crystal  space group  system  functional  remark  result  observed
rhombohedral HgZnSSe  R3m, rhombohedral  (11-20)-oriented surface, film thickness 4.1 Å  PBEsol  -  average nearest-neighbor distance 2.341 Å; vertical distance between the film's topmost and bottommost nuclei 2.490 Å; minimum atomic pair distance r_min 2.263 Å  -
CrB-type ZrSi  -  (001)-oriented surface, film thickness 13.2 Å  LDA  doubtful: it includes the strain energy of another functional's geometry  surface formation energy 2.11 J/m²  -
trigonal SnSi5  P3m1, trigonal  P dopant on a Si site (PSi) (site 2 of 5), site fraction 1/20  r2SCAN+rVV10  -  energy of substitution 0.41 eV  -
L10 FePd  P4/mmm  (110) surface, 9.4 Å film  r2SCAN  -  workfunction 4.51 eV  -
cubic ZnCd3Te4  P-43m, cubic  -  LDA  -  mean atomic volume 31.3 Å3/atom  -
θ-TaN  P-6m2, hexagonal  -  r2SCAN  doubtful: it includes the strain energy of another functional's geometry  formation energy from the elements -1.35 eV atom⁻¹  TaN (phase not stated): formation enthalpy = -1.2998 eV/atom (298.15 K)
Ge3C  P-6m2  -  PBE+D3(BJ)  doubtful: it includes the strain energy of another functional's geometry  formation energy from the elements 0.59 eV atom⁻¹  -
1T-PtSe2  P-3m1  neutral Pt vacancy, under -2% of biaxial strain in the (0001) plane, 27-atom cell, Se-rich  PBE  doubtful: it includes the strain energy of another functional's geometry  formation energy E_f 0.84 eV  -
orthorhombic Si3C2Ge  Imm2, orthorhombic  -  PET-OMAD-S (machine-learned potential)  without LO-TO splitting  highest phonon wavenumber at q = 0 (without LO–TO splitting) 751 cm-1  -
monoclinic Ti2GeSi3  P2/c, monoclinic  -  PET-OMat-S (machine-learned potential)  -  mean atomic volume 14.7 Å3/atom  -
alpha-Sr2VO4  -  (001)-oriented surface, film thickness 18.8 Å  PBEsol  -  surface formation energy 0.67 J/m²  -
orthorhombic ZrTi3O8  Cmmm, orthorhombic  neutral Zr vacancy defect (VZr), periodic cell with 48 atoms  r2SCAN  -  highest spin moment of any atom 0.404 μB  -
trigonal Ga6As5N  P31m, trigonal  -  PBEsol  -  mean atomic volume 20.3 Å3/atom  -
rock-salt KCl  Fm-3m  Na substituting for K, 1 in 16  PBEsol  -  lattice parameter along the a axis 6.189 Å; ⟨d_NN⟩ (dopant site, 6-fold coordination) 2.965 Å; relative change in mean atomic volume -1.612 %  -
CuAu-ordered InGaSb2  P-4m2  neutral Sb-on-In antisite, 32-atom cell, from the pure elements  PET-OMat-S (machine-learned potential)  -  formation energy E_f 1.20 eV  -
cubic Cr  Im-3m, cubic  neutral Cr vacancy (VCr), pure-element reservoirs, 32-atom supercell  r2SCAN  -  formation energy E_f 3.17 eV  Cr (Im-3m): vacancy formation energy = 2 eV (give or take 0.2, from 296 to 2,049 K, by positron annihilation)